Computed values

Formula & Symmetry & System & experimental value & Method & Remark & Highest zone-center phonon [cm-1] \\
\hline
Ge2 Nb1 O6 Ru1 & R3, No. 146 & - & - & r2SCAN+rVV10 & without LO-TO splitting & 655 \\
Ca1 Ga2 O7 P2 & R32, No. 155 & - & - & MACE-MPA-0 (machine-learned potential) & without LO-TO splitting & 942 \\
TaNbBi2 & Pmm2 & +1% biaxial strain in the (010) plane & - & r2SCAN & without LO-TO splitting & 204 \\
Au1 Ba1 Sn1 & P63/mmc, No. 194 & - & - & HSE06 & without LO-TO splitting & 147 \\
C49 titanium disilicide & - & - & - & PBEsol & without LO-TO splitting & 466 \\
Cu5 Sr1 & F-43m, No. 216 & - & - & HSE06 & without LO-TO splitting & 230 \\
Al2 Cd2 Se5 & P-3m1, No. 164 & - & - & r2SCAN+D3(BJ) & without LO-TO splitting & 470 \\
Bi2 In4 P1 Sb1 & I-4, No. 82 & +3% equibiaxial strain in (001) & - & PBEsol & without LO-TO splitting & 273 \\
ilmenite lithium niobate & - & ε_biax = +1% in the (0001) plane, all other strains zero & unstrained LiNbO3 (R-3): highest zone-centre phonon 738 cm⁻¹ (powder, Raman scattering) & PBEsol & without LO-TO splitting & 765 \\
Ge8 Pb1 Sn3 & P3m1, No. 156 & -2.25% equibiaxial strain in (11-20) & - & r2SCAN & without LO-TO splitting & 272 \\
Ba1 Ni3 Zn2 & P6/mmm, No. 191 & - & - & HSE06 & without LO-TO splitting & 251 \\
Fe4 Re1 & I4/mmm, No. 139 & - & - & PET-OMat-S (machine-learned potential) & without LO-TO splitting & 297 \\